DFT results

| Compound | Symmetry | System | Method | Remark | Result | expt. |
|---|---|---|---|---|---|---|
| Ga2SeS | R3m, rhombohedral | -1% uniaxial strain along [1-100] | HSE06+D3(BJ) | without LO-TO splitting | maximum zone-center phonon frequency (no LO-TO splitting) 361 cm⁻¹ | unstrained GaSe0.5S0.5 (alloy, layered hexagonal, P63/mmc): highest zone-centre phonon = 340 cm⁻¹ (Raman spectroscopy) |
| antiperovskite SnBa3O | Pm-3m, cubic | - | r²SCAN | - | average volume per atom 32.6 Å³/atom | volume = 32.34 Å³/atom (diffraction) |
| AgCuLa2Zn2P4 | Cm, monoclinic | - | HSE12 | - | computed direct band gap 0.948 eV; hole conductivity effective mass (directional harmonic mean) 0.251 m₀ | - |
| CdLiTeI | R3m, rhombohedral | on the lattice of LiMgTeI | HSE | - | computed electronic band gap 2.36 eV | - |
| GaCuTe2 | Cm, monoclinic | - | GGA-PBEsol | - | average volume per atom 26.9 Å³/atom | - |
| Ba2Sb2O7 | Imma, orthorhombic | - | r²SCAN | - | ΔE_f -2.24 eV atom⁻¹ | - |
| Na2Tl3Br5 | C2/m | - | r²SCAN | - | lowest ω_opt(Γ) (< 0 if imaginary) 29.14 cm⁻¹; average electronic part of the relative permittivity 3.899; polarization-averaged long-wavelength refractive index 1.975 | - |
| PtPdLa2 | Amm2, orthorhombic | - | r²SCAN | - | λ_ep 0.461; electron mean free path at 300 K 5.809 nm | - |